Computed values

Task: estimate the LDA result for neutral antisite bismuth on the tellurium sublattice (Bi_Te) (next to 3 Bi) in a sheet of Bi4Sb2Te9 (periodic cell with 30 atoms) (remark: doubtful).
Answer: work function 5.41 eV

Task: estimate the GGA-PBEsol result for the (110) surface of SrCaN [P2/m] (9.5 Å film).
Answer: work function 2.27 eV

Q: What does GGA-PBEsol give for NiFe (11-20) [P-6m2, hexagonal] (slab thickness = 4.9 Å)?
A: The work function is 4.39 eV.

Q: What does optB86b-vdW give for an ultrathin sheet of ZrSnS2Se2 [Pm, monoclinic] (1 layer thick) (remark: doubtful)?
A: The work function is 6.15 eV.

Q: What does PW91 give for a (0001) film of Cu3Sn (about 9 Å thick)?
A: The work function is 4.47 eV.

Experiment gives Au (fcc, Fm-3m) a work function of 5.37 eV ((110) face).
Q: What does GGA-PBE give for gold (110) [Im-3m, cubic] (slab thickness = 7.0 Å)?
A: The work function is 5.25 eV.

Task: estimate the GGA-PBEsol result for NbMoAs2 (11-20) [P-6m2, hexagonal] (slab thickness = 4.8 Å).
Answer: work function 4.34 eV

Task: estimate the GGA-PBE result for the (010) surface of Ni2CuAl3 [Cmmm] (12.3 Å film).
Answer: work function 4.49 eV

Experiment gives TiSi2 (Fddd) a work function of 4.53 eV (photoemission in ultrahigh vacuum).
Q: What does GGA-PBEsol give for C54-titanium disilicide (001) (slab thickness = 6.4 Å)?
A: The work function is 3.85 eV.

In experiments on the (001) surface of Cu (Fm-3m), the work function is 4.59 eV (fcc, single crystal, (001) face).
Task: estimate the PBE+D3(BJ) result for fcc copper (001) (slab thickness = 14.3 Å).
Answer: work function 4.56 eV

Q: What does rev-vdW-DF2 give for orthorhombic rhodium monogermanide (001) (slab thickness = 6.5 Å)?
A: The work function is 4.79 eV.

Q: What does GGA-PBEsol give for Fe2PtPd (110) [Pmmm, orthorhombic] (slab thickness = 8.7 Å)?
A: The work function is 5.02 eV.

Q: What does GGA-PBEsol give for CoNiGe2Si2 (11-20) [R3m, rhombohedral] (slab thickness = 3.9 Å)?
A: The work function is 4.63 eV.

Task: estimate the LDA result for the (11-20) surface of Al2CS [R3m] (5.2 Å film).
Answer: work function 4.42 eV

Q: What does GGA-PBEsol give for CaMnBi2 (100) [P4/nmm, tetragonal] (slab thickness = 4.5 Å) (remark: not the ground state)?
A: The work function is 3.84 eV.

Task: estimate the revPBE result for PtInGa (110) [F-43m, cubic] (slab thickness = 8.7 Å).
Answer: work function 4.02 eV